Calculations on Nb3Co4Al (P4/mmm) with LDA yield a N(E) within ~0.2 eV of EF of 0.674 states/eV per atom.

With AM05, we obtain for Pt₂Cu₂Ga (R3̄m) a N(E) within ~0.2 eV of EF of 0.566 states/eV per atom.

With r2SCAN, we obtain for Co₃Ni₃Pt₂ (Pmmm) a N(E) within ~0.2 eV of EF of 0.810 states/eV per atom, a DOS spin polarization near EF of -65.85 % and a largest on-site spin moment of 2.030 μ_B.

With AM05, we obtain for γ′-Co₄N a N(E) within ~0.2 eV of EF of 1.354 states/eV per atom, a DOS spin polarization near EF of -78.14 % and a largest on-site spin moment of 1.894 μ_B. In experiments on Co4N (Pm-3m), the ordered moment is 1.75 μB (film, for Co, 17 K, polarised neutron reflectivity at 0.5 T).

With optB86b-vdW, we obtain for VGe₂ (P6₂22) (ε_biax = -2% in the (0001) plane) (remark: doubtful: the average over energy may be far from the value at the Fermi level itself, and can even change the other way) a N(E) within ~0.2 eV of EF of 0.653 states/eV per atom.

With vdW-DF2, we obtain for Co2SSe (I-42d) a N(E) within ~0.2 eV of EF of 1.269 states/eV per atom, an elastic tensor component C11 of 102.7 GPa, an elastic tensor component C12 of 78.53 GPa, an elastic tensor component C13 of 81.43 GPa, an elastic tensor component C33 of 107.5 GPa and an elastic tensor component C44 of 17.36 GPa.

Calculations on CaYZn2Ga2 (P-3m1) (+2% biaxial strain in the (0001) plane) with PBEsol yield a N(E) within ~0.2 eV of EF of 0.399 states/eV per atom, a strain-induced change in total energy of 6.642 meV/atom and an average of the two in-plane principal stresses (tension taken as positive) of 2.863 GPa.

Calculations on Sr₄Ga₃Ge (Pmm2) with r2SCAN yield a N(E) within ~0.2 eV of EF of 0.669 states/eV per atom.